Crystal	Symmetry	System	Functional	Remark	Result	measured
Sc-Ni-Ga compound Sc2Ni9Ga	P4/mmm	-	GGA-PBEsol	-	lattice constant a 3.634 Å; lattice constant c 10.71 Å; density 8.073 g/cm³; mean distance to the nearest neighbour 2.517 Å; shortest distance from Ni to its first shell of neighbours 2.464 Å; longest distance from Ni to its first shell of neighbours 2.599 Å	-
Ni2O4Si	Fd-3m	(001) in-plane biaxial strain of +1%	GGA-PBEsol	-	volume 9.3 Å³/atom	unstrained Ni2O4Si (Fd-3m): volume = 9.30 Å³/atom (293 K, diffraction)
C2Si2Y3	I4/mmm	-	GGA-PBEsol	-	elastic constant C33 207.0 GPa; elastic constant C44 34.64 GPa; Poisson's ratio (Hill average) 0.289; longitudinal speed of sound in a polycrystal 5.985 km/s; transverse speed of sound in a polycrystal 3.262 km/s; elastic Debye temperature 418.3 K	-
AsO8Sc2V	Amm2	-	r²SCAN	-	volume 13.0 Å³/atom	-
CeAg3As2	P-3m1	-	SevenNet-0 (machine-learned potential)	without LO-TO splitting	highest zone-center phonon 148 cm-1	-
hafnium titanium telluride (Hf2TiTe6)	C2/m	-	rev-vdW-DF2	-	mean distance from the Hf site to its 6 nearest neighbours 2.869 Å	-
neptunium iron silicide (NpFe2Si2)	I4/mmm	(001) in-plane biaxial strain of +1.5%	GGA-PBEsol	-	magnetic moment 0.54 μB/atom	-
tungsten cobalt silicide (WCo3Si5)	I-4m2	(001) in-plane biaxial strain of +1.6%	HISS+SOC	-	calculated band gap 0.00 eV	-
ClGaS	Amm2	-	HSE06+D3	-	calculated smallest direct gap 4.272 eV; hole mass (harmonic mean over directions) 1.888 m_e	-
C2SeSnZr4	P-6m2	(0001) in-plane biaxial strain of -0.75%	r²SCAN	-	volume 17.2 Å³/atom	-
FeO4P	I41/a	at 6 GPa	PBEsol+DMFT	-	largest lasting moment of a d shell in the paramagnet 4.762 μB; largest instantaneous moment of a d shell 4.784 μB	-
Ru-Ir-Co compound Ru3Ir4Co	Amm2	-	GGA-PBEsol	-	volume 13.3 Å³/atom	-